Calculated properties

compound  symmetry  case  experimental value  functional  remark  volume [Å³/atom]
AlScLa₂O₆  No. 123  -  -  DFT (PBE)  -  12.3
Co₃PtSi₄  No. 38  -  -  MACE-MPA-0 (machine-learned potential)  -  12.0
InGaAl2O6  R3  -1.2% uniaxial strain along [0001]  -  DFT (PBEsol)  -  9.6
InCu₂ScO₄  No. 12  uniaxially strained by +1% along [001]  -  SevenNet-l3i5 (machine-learned potential)  -  13.7
Ru  -  -  volume = 13.55 Å³/atom (diffraction)  DFT (PBEsol)  -  13.3
PbAl₃La₂  No. 25  -  -  PET-OMat-S (machine-learned potential)  -  26.7
B2 CuPd  No. 221  at p = 6 GPa  CuPd (Pm-3m) at ambient pressure: volume = 13.34 Å³/atom (diffraction)  EAM (force field)  -  13.1
SiC  Cm  -0.8% uniaxial strain along [010]  unstrained SiC (R3m): volume = 10.33 Å³/atom (diffraction)  GFN1-xTB (tight binding)  doubtful: it relaxed to a cell whose proportions differ from the given one's by over 8%  11.8